Calculated properties

| formula | space group | system | measured | method | mean atomic volume [Å^3/atom] |
|---|---|---|---|---|---|
| Mn1 Pt10 | C2/m | - | - | PET-OMat-S (machine-learned potential) | 15 |
| As1 Ba1 F1 Hg1 | P4/nmm | at 1.5 gigapascals | - | vdW-DF3-opt2 | 22 |
| C40H60N2O6 | P-1 | at 1 GPa | C40H60N2O6 (P-1) at ambient pressure: volume 8.25 Å³/atom (120 K, diffraction) | PET-OMAD-S+D3(BJ) (machine-learned potential) | 7 |
| Pb1 Pt2 Si2 | P6₃/mmc | - | - | r²SCAN | 19 |
| Br6 K1 Pb2 Tl1 | R3 | - | - | PET-OMAD-S (machine-learned potential) | 37 |
| wurtzstannite Cu₂HgGeS₄ | - | - | Cu2HgGeS4 (I-42m): volume 19.84 Å³/atom (diffraction) | GGA-PBEsol | 19 |
| Ni7 Pt1 | P6̄m2 | uniaxially strained by +0.5% along [112̄0] | - | GGA-PBEsol | 11 |
| PdAgCuO4 | Imma | - | - | MACE-MPA-0 (machine-learned potential) | 12 |
| Co1 Fe1 Ga1 Zr1 | F4̄3m | - | - | optPBE-vdW | 14 |
| C12H12N2Te2 | P-1 | at 3 GPa | C12H12N2Te2 (P-1) at ambient pressure: volume 11.63 Å³/atom (93 K, diffraction) | rVV10 | 10 |
| Cu1 Nb4 Rh1 W2 | R3̄m | - | - | GGA-PBEsol | 16 |
| Al4 Cu1 Ni3 | Pmmm | - | - | AM05 | 12 |